PET-MAD-S 1.6 (machine-learned potential) gives ZrTiSi2 in Pmn21 (-2% uniaxial strain along [001]) a volume of 16 Å³/atom.

PBEsol predicts that a two-dimensional (2D) nanosheet of TaS2 (in-plane εxx = εyy = +0.75%) has a density of states within about 0.2 eV of the Fermi level of 0.739 states/eV per atom, an energy relative to the unstrained cell of 1.737 meV/atom and a mean in-plane stress, positive in tension of 1.197 N/m.

PET-OMat-S (machine-learned potential) predicts that α-CdP2 has a lowest optical phonon at the zone centre (negative if imaginary) of 56.79 cm⁻¹.

MACE-MPA-0 (machine-learned potential) gives spinel GeFe2O4 (at 3 GPa) a volume of 11 Å³/atom. When GeFe2O4 (Fd-3m) at ambient pressure is measured, the volume is 10.63 Å³/atom (diffraction).